DFT results

At the DFT-r2SCAN level, HfTa2B4 (space group Immm) shows a field gradient Vzz (Hf) of 7.24 ×10²¹ V/m², a field gradient's asymmetry (Hf) of 0.00, a quadrupole coupling size (Hf) of 590 MHz, a highest NQR line (Hf) of 126 MHz, a field gradient Vzz (Ta) of 9.64 ×10²¹ V/m² and a field gradient's asymmetry (Ta) of 0.09.
At the DFT-r2SCAN level, Fe14NiRh (space group Cmmm) shows a volume of 12 Å³ per atom.
At the r2SCAN+U level, Li3PuO4 (space group I4/mmm) shows a sizes of spin moments (with spin-orbit coupling, Pu) of 2.51 μB.
According to DFT-r2SCAN, MgAg (space group Pnma) has a volume of 18 Å³ per atom. Experimentally, MgAg (Pm-3m) has a volume of 18.16 Å³/atom (diffraction).